Calculations on the W-Al compound WAl [P4/nmm] with r²SCAN yield a volume of 15.3 Å³/atom.

With r2SCAN+U, we obtain for scheelite-type sodium cerium double molybdate [I-4] a volume of 13.6 Å³/atom.

With r²SCAN, we obtain for Cu2CdSnTe2S2 [Fmm2] a volume of 25.4 Å³/atom.

With r2SCAN+rVV10, we obtain for Rb3NbTe2Se2 [Fmm2] a volume of 38.9 Å³/atom.

With r2SCAN+rVV10, we obtain for AgAsF6 (silver(I) hexafluoroarsenate) [R-3] a volume of 13.3 Å³/atom.

With r²SCAN, we obtain for Ta63N64Po [Fm-3m] (nonmagnetic calculation) a volume of 10.8 Å³/atom.

Calculations on zinc indium gallium oxide (Zn2InGaO5) [P6_3/mmc] with HSE yield a volume of 11.8 Å³/atom.

Calculations on Na2ZnSnS4 [Pmn21] with HSE yield a volume of 25.4 Å³/atom.

With r2SCAN+rVV10, we obtain for strontium calcium iodide (SrCaI4) [Cmmm] (nonmagnetic calculation) a volume of 44.8 Å³/atom.

Calculations on the Hf-Nb-Co compound Hf3NbCo8 [R3m] with r²SCAN yield a volume of 13.5 Å³/atom.

Calculations on the Ca-Ti compound CaTi63 [Fmm2] with r²SCAN yield a volume of 17.5 Å³/atom.

Calculations on Ba2SrTeO6 [R-3] with r2SCAN+rVV10 yield a volume of 15.7 Å³/atom.

With r²SCAN, we obtain for the Ho-Ta-Pt compound Ho2TaPt9 [P4/mmm] a volume of 16.5 Å³/atom.

With HSE, we obtain for CaGa4O7 [C2/c] a volume of 13.6 Å³/atom. Experiment gives it a volume of 13.36 Å³/atom (diffraction).

Calculations on bismuth selenide (Bi5Se8) [F-43m] with r2SCAN+rVV10 yield a volume of 33.0 Å³/atom.

With r2SCAN+rVV10, we obtain for praseodymium indate perovskite a volume of 13.7 Å³/atom.

With r2SCAN+rVV10, we obtain for the Sc-Pt-Sn compound ScPtSn [P-62c] a volume of 19.2 Å³/atom. Experimentally, it has a volume of 19.13 Å³/atom (diffraction).

Calculations on yttrium tantalum nitride (YTa2N4) [Pnma] with r²SCAN yield a volume of 11.7 Å³/atom.

Calculations on vanadium manganese phosphide (VMnP2) [P-3m1] with r²SCAN yield a volume of 14.1 Å³/atom.

With r2SCAN+rVV10, we obtain for Y2GeTe4 [Fd-3m] a volume of 35.5 Å³/atom.

Calculations on α-titanium carbosilicide with r²SCAN yield a volume of 12.0 Å³/atom. Measurements on it find a volume of 12.06 Å³/atom (diffraction).

With r2SCAN+rVV10, we obtain for La2ZnSb4 [P-4m2] a volume of 28.4 Å³/atom.

With r2SCAN+rVV10, we obtain for Cu2BeGeSe4 [I-42m] a volume of 20.1 Å³/atom.

With r2SCAN+rVV10, we obtain for yttrium aluminum sulfide (Y5AlS4) [I4/m] a volume of 22.2 Å³/atom.

With r2SCAN+rVV10, we obtain for CsCuS4 [P212121] a volume of 25.5 Å³/atom. In experiments on it, the volume is 25.62 Å³/atom (diffraction).

Calculations on Ba15CdO4F24 [Cm] with r²SCAN yield a volume of 21.1 Å³/atom.

Calculations on copper magnesium aluminum oxide (CuMg14AlO16) [Pmmm] with r2SCANh yield a volume of 9.2 Å³/atom.

With HSE, we obtain for barium tungsten oxide (Ba2WO5) [Pnma] a volume of 15.4 Å³/atom.

Calculations on Zr5BN4 [I4/m] with r²SCAN yield a volume of 12.5 Å³/atom.

With HSE, we obtain for SrYSi4N7 [P6_3mc] a volume of 11.8 Å³/atom. Experimentally, it has a volume of 11.57 Å³/atom (diffraction).

With r2SCAN+rVV10, we obtain for the Na-Au-Bi compound Na3Au3Bi2 [R-3m] a volume of 25.1 Å³/atom.

Calculations on Cu2O(SeO3) (copper oxoselenite) [P2_1/c] with r²SCAN yield a volume of 12.6 Å³/atom.